Computed values

| formula | space group | functional | volume [Å³/atom] | observed |
|---|---|---|---|---|
| Ba2MgAu4Zn3 | P-4m2 | DFT-r2SCAN | 23.3 | - |
| ordered ZnGa2.25Al2.75 | Cmmm | DFT-r2SCAN | 16.7 | - |
| LiCrVP2O8F2 | P1 | r2SCAN+U | 11.2 | - |
| C5H9BCl3CuNO3 | Cc | r2SCAN+rVV10 | 11.0 | volume = 11.38 Å³/atom (100 K, diffraction) |
| La3YRu2 | C2/m | DFT-r2SCAN | 28.8 | - |
| PtCoZrSc | F-43m | DFT-r2SCAN | 17.4 | - |
| Zn2MgCs2Se4 | C2/m | r2SCAN+rVV10 | 27.6 | - |
| Cu5SrGe2 | Immm | DFT-r2SCAN | 16.1 | - |
| Sr2Fe3SbP6O24 | R3 | r2SCAN+U | 12.7 | - |
| Sn2AgRh2 | P4/mbm | DFT-r2SCAN | 17.6 | - |
| Ga2Pd2MgSr | P-3m1 | DFT-r2SCAN | 20.4 | - |
| SnMg4 | Imma | DFT-r2SCAN | 22.6 | - |